defect chalcopyrite cadmium thioaluminate (No. 82) was studied in DFT (r2SCAN), where its rigidity modulus equals 23 GPa and its Young's modulus of elasticity equals 59 GPa.
Within r2SCAN+rVV10, Ag3Al5 (Cm) is found to have a rigidity modulus of 45 GPa and a Young's modulus of elasticity of 119 GPa.
chalcopyrite In₀.₅Al₀.₅As was studied in DFT (r2SCAN), where its rigidity modulus equals 36 GPa and its Young's modulus of elasticity equals 92 GPa.
VTiB₄ (No. 191) was studied in DFT (r2SCAN), where its rigidity modulus equals 262 GPa and its Young's modulus of elasticity equals 598 GPa.
Within r2SCAN+rVV10, Cd₃Te₂S (No. 43) is found to have a rigidity modulus of 14 GPa and a Young's modulus of elasticity of 39 GPa.
Sr3Lu4O9 (R3) was studied in r2SCAN+rVV10, where its rigidity modulus equals 58 GPa and its Young's modulus of elasticity equals 150 GPa.
Within DFT (r2SCAN), triclinic silver dimolybdate is found to have a rigidity modulus of 18 GPa and a Young's modulus of elasticity of 49 GPa.
Within r2SCAN+rVV10, GaZn₃AgS₅ (No. 1) is found to have a rigidity modulus of 29 GPa and a Young's modulus of elasticity of 77 GPa.
Within r2SCAN+rVV10, perovskite AlTi₃C is found to have a rigidity modulus of 110 GPa and a Young's modulus of elasticity of 271 GPa. Experimentally, it has a shear modulus of 83.4 GPa (powder) and a Young's modulus of 208.9 GPa (powder).
In₂Y (No. 141) was studied in DFT (r2SCAN), where its rigidity modulus equals 34 GPa and its Young's modulus of elasticity equals 86 GPa.
KCu7S4 (P1) was studied in DFT (r2SCAN), where its rigidity modulus equals 21 GPa and its Young's modulus of elasticity equals 57 GPa.
Al₇Ag₅Dy (No. 44) was studied in DFT (r2SCAN), where its rigidity modulus equals 55 GPa and its Young's modulus of elasticity equals 140 GPa.